At the MACE-MPA-0 (machine-learned potential) level, the strontium plutonium oxide SrPuO4 [R-3m, No. 166] shows a volume per atom of 14 Å³ per atom. At the r2SCAN level, Ga3InP2As2 [Cm, No. 8] shows a volume per atom of 23 Å³ per atom. At the PBEsol level, CrBa2O3F [P4/nmm, No. 129] shows a volume per atom of 15 Å³ per atom. At the PET-OMat-S (machine-learned potential) level, ScSbSe [P4/nmm, No. 129] shows a volume per atom of 24 Å³ per atom. At the PBEsol level, intermetallic ZrTaRu [I4mm, No. 107] shows a volume per atom of 17 Å³ per atom. According to HSEsol, the molybdenum tungsten manganese silicide MoW2Mn6Si3 [C2/m, No. 12] has a volume per atom of 12 Å³ per atom. According to PBEsol, In2Al2ScY3N8 [P2/m, No. 10] has a volume per atom of 12 Å³ per atom. According to PBEsol, ThIrAl [P-62m] has a volume per atom of 20 Å³ per atom. At the r2SCAN level, the titanium molybdenum germanide TiMoGe [Pnma, No. 62] shows a volume per atom of 16 Å³ per atom. According to PET-OMat-S (machine-learned potential), tolovkite (IrSbS) [P213] has a volume per atom of 19 Å³ per atom. In the lab, IrSbS (Pca21) shows a volume of 18.23 Å³/atom (diffraction). According to MACE-MPA-0 (machine-learned potential), GaInMn2La6S14 [P3, No. 143] (remark: not the ground state) has a volume per atom of 24 Å³ per atom. According to PBEsol, the vanadium nickel germanide VNiGe [Pnma, No. 62] has a volume per atom of 13 Å³ per atom. According to SevenNet-0 (machine-learned potential), Zn2ZrTi3O10 [Cm] has a volume per atom of 12 Å³ per atom. According to Stillinger-Weber (force field), ZnCd3STe3 [Amm2, No. 38] has a volume per atom of 30 Å³ per atom. At the HSE06 level, the calcium magnesium selenide CaMg5Se6 [C2/m, No. 12] shows a volume per atom of 21 Å³ per atom. At the rigid-ion Morse (force field) level, the zirconium oxide ZrO2 [C2/m, No. 12] shows a volume per atom of 15 Å³ per atom. As measured, ZrO2 (P21/c) has a volume of 11.74 Å³/atom (diffraction). At the PBEsol level, V7Rh [I4/mmm] shows a volume per atom of 13 Å³ per atom. According to r2SCAN, the yttrium carbide Y3C2 [P-3m1, No. 164] has a volume per atom of 21 Å³ per atom. According to PBEsol, intermetallic V2WCr3 [Cmmm, No. 65] has a volume per atom of 12 Å³ per atom. According to r²SCAN+D3(BJ), WSnS3Se [C2/m, No. 12] has a volume per atom of 22 Å³ per atom. According to r2SCAN, Cu2ZnGeSe4 [C2] has a volume per atom of 22 Å³ per atom. Measurements on Cu2ZnGeSe4 (I-42m) find a volume of 21.73 Å³/atom (diffraction). At the r2SCAN level, intermetallic Cs3Rb2CuBi2 [R-3m, No. 166] shows a volume per atom of 44 Å³ per atom. According to MS1, half-Heusler TiIrAs [F-43m] has a volume per atom of 17 Å³ per atom. At the r2SCAN level, ZnCdSiO4 [P2/m, No. 10] shows a volume per atom of 10 Å³ per atom. According to r2SCAN, Mg2NF [Fd-3m, No. 227] has a volume per atom of 11 Å³ per atom. Measurements on Mg2NF (I41/amd) find a volume of 11.00 Å³/atom (diffraction). According to r2SCAN, VFe3 [Fmmm] (remark: doubtful) has a volume per atom of 12 Å³ per atom. At the PBEsol level, Fe2Al [P-3m1] shows a volume per atom of 12 Å³ per atom. According to PET-OMAD-S (machine-learned potential), intermetallic Au4Cu2Zn3 [C2/m, No. 12] has a volume per atom of 15 Å³ per atom. At the HSE06 level, RbIO3 [Pmn21, No. 31] shows a volume per atom of 19 Å³ per atom. In experiments on RbIO3 (Pm-3m), the volume is 18.47 Å³/atom (diffraction). At the PBEsol level, ZnMg5GeO8 [Immm, No. 71] shows a volume per atom of 10 Å³ per atom. According to vdW-DF3-opt1, MgCaTe2O8 [P-3m1, No. 164] has a volume per atom of 15 Å³ per atom. According to r2SCAN, TaNb2CrN2 [P4/nmm] has a volume per atom of 12 Å³ per atom.